DFT results

Calculations on MgHfNi4 (space group F-43m) with r²SCAN yield a formation energy of -0.38 eV atom⁻¹. With SevenNet-0 (machine-learned potential), we obtain for Ga5In2As5Sb2 (space group R3m) (external pressure of 1 GPa) a volume of 26.7 Å^3/atom. Calculations on BiLu2O2 (space group I4/mmm) with HSE (remark: without LO-TO splitting) yield a highest optical phonon frequency at Γ of 567 cm^-1. With GGA-PBEsol, we obtain for Zr2HfCu2S8 (space group C2/m) a N(E) within ~0.4 eV of EF of 0.400 states/eV per atom. With r²SCAN, we obtain for Ca2ScAsO6 (space group Fm-3m) a volume of 11.4 Å^3/atom. Calculations on Zn3PbSSe3 (space group Pmm2) (+1.5% strain applied along the [010] axis) with GGA-PBEsol yield an E_strain of 0.319 meV per atom and a longitudinal stress in uniaxial tension (+) or compression (−) of 0.300 GPa. Calculations on Cd2Rb2PAs (space group P3m1) with PET-MAD-S 1.6 (machine-learned potential) yield a lowest ω_opt(Γ) (< 0 if imaginary) of 19.08 cm^-1. Calculations on Ti2VRuN4 (space group P-6m2) with PET-OMat-S (machine-learned potential) yield a formation energy of -0.85 eV atom⁻¹. With r2SCAN+D3(BJ)-ATM, we obtain for C10H8N2S (space group P-1) a computed band-gap energy of 3.25 eV. Calculations on C28H32CdO9 (space group C2) (external pressure of 1.5 GPa) with mBEEF yield a computed minimum direct band gap of 3.085 eV. With MACE-MPA-0 (machine-learned potential), we obtain for In2Y2La2O (space group I4/mmm) a formation energy of -1.21 eV atom⁻¹. Calculations on V2TaNbC4 (space group C2/m) with r²SCAN yield a mean distance d_avg of the 6 nearest atoms from the Nb site of 2.206 angstrom. Calculations on CoPdSi (space group P4/nmm) (on the lattice of PdPtSi) with HSE yield a N(E) within ~0.2 eV of EF of 0.332 states/eV per atom. With r²SCAN, we obtain for Ag8TaZr (space group Cmmm) a N(E) within ~0.2 eV of EF of 0.607 states/eV per atom. With r²SCAN, we obtain for HfTi2SrO6 (space group P-6m2) a formation energy of -2.67 eV atom⁻¹. Calculations on AcLi3As2 (space group P-3m1) with SevenNet-l3i5 (machine-learned potential) yield a volume of 20.6 Å^3/atom. Calculations on Si2GeC3 (space group Cm) (Cm site ordering, fraction of unlike pairs = 36%) with GGA-PBEsol yield a volume of 10.9 Å^3/atom. Calculations on GaV2C (space group P63/mmc) (-0.5% strain applied along the [1-100] axis) with GGA-PBEsol yield a N(E) within ~0.2 eV of EF of 0.560 states/eV per atom, an E_strain of 0.288 meV per atom and a longitudinal stress in uniaxial tension (+) or compression (−) of -1.550 GPa. Calculations on VNbO5 (space group P4/nmm) with HSE yield a formation energy of -2.64 eV atom⁻¹. With B1WC, we obtain for Ba2AuN (space group R3m) a computed minimum direct band gap of 1.568 eV and a total-energy difference E − E_R-3m of -0.36 meV per atom. Calculations on MnFePtNi (space group Pmmm) with PET-OMat-S (machine-learned potential) yield a formation energy of -0.17 eV atom⁻¹. With HSE06+D3(BJ), we obtain for C26H28N4O2 (space group P21/c) (external pressure of 1 GPa) a computed band-gap energy of 2.69 eV. With r2SCAN+D3(BJ), we obtain for fcc Ar (space group Fm-3m) (at 6 GPa) a computed band-gap energy of 10.39 eV. As measured, Ar (Fm-3m) at ambient pressure has an optical gap of 12.06 eV (n=1 exciton in vacuum-ultraviolet absorption). Calculations on TaGeW2Si2 (space group Amm2) with PET-OMAD-S (machine-learned potential) yield a lowest ω_opt(Γ) (< 0 if imaginary) of -36.68 cm^-1. With r2SCAN+rVV10, we obtain for WMo3Te8 (space group Imm2) (-2.4% strain applied along the [100] axis) an a-axis length of 3.461 angstrom, a b-axis length of 28.55 angstrom, a c of 6.174 angstrom, a density of 8.124 g cm⁻³, an average nearest-neighbor distance of 2.712 angstrom and a shortest bond length from W to its first coordination sphere of 2.715 angstrom. Calculations on NiPtZr2Si4 (space group Cmc21) (Cmc21 site ordering, fraction of unlike pairs = 100%) with revTPSS yield a N(E) within ~0.4 eV of EF of 0.511 states/eV per atom. Calculations on Al2ZnSiN4 (space group I-42m) (using the ZnAl2GeN4 cell parameters) with PET-MAD-S 1.6 (machine-learned potential) yield an elastic stiffness constant C44 of 174.7 GPa, a Hill-averaged Poisson ratio of 0.200, a polycrystalline longitudinal sound velocity of 9.241 km s⁻¹, a vt (polycrystal) of 5.657 km s⁻¹ and a θD^el of 839.6 K. Calculations on A15 AuNb3 (-3% equibiaxial strain in (111)) with GGA-PBEsol yield a volume of 16.9 Å^3/atom. When unstrained AuNb3 (Pm-3n) is measured, the volume is 17.73 Å³/atom (diffraction). Calculations on BiSn4Ga2As (space group P1) with SG4 (remark: doubtful: it includes the strain energy of another functional's geometry) yield an energy relative to the I-4 ordering of 2.083 meV per atom. With HSE, we obtain for WF4 (space group I4/mmm) a N(E) within ~0.2 eV of EF of 0.321 states/eV per atom. With PET-MAD-S 1.6 (machine-learned potential), we obtain for ZnNaAgSiTe4 (space group I-4) a formation energy of -0.38 eV atom⁻¹. With DFT-LDA, we obtain for BaNiCu2 (space group R3m) (+2% biaxial strain in the (0001) plane, other dimensions held) a computed band-gap energy of 0.00 eV.